Simulation summary

Compound & Space group & System & Functional & Average volume per atom [Å³ per atom] & expt. \\
\hline
BaAs2Sb & #12 & - & HISS & 30.6 & - \\
TaRuFeZn & #44 & - & DFT (PBEsol) & 13.5 & - \\
InScB2N4 & #121 & - & PET-OMAD-S (machine-learned potential) & 9.6 & - \\
Bi2S3 & #12 & - & r2SCAN+rVV10 & 26.2 & Bi2S3 (Pnma): volume 24.91 Å³/atom (diffraction) \\
WP2 & #36 & +2% biaxial strain in the (100) plane & hybrid DFT (HSE06) & 14.9 & unstrained WP2 (Cmc21): volume 14.64 Å³/atom (diffraction) \\
ZrAg2Ga & #139 & - & DFT (r2SCAN) & 18.1 & - \\
K4IClBr2 & #82 & +1.5% biaxial strain in the (001) plane & DFT (PBEsol) & 49.1 & - \\
Zr2N & #164 & - & MS-PBEl & 16.4 & - \\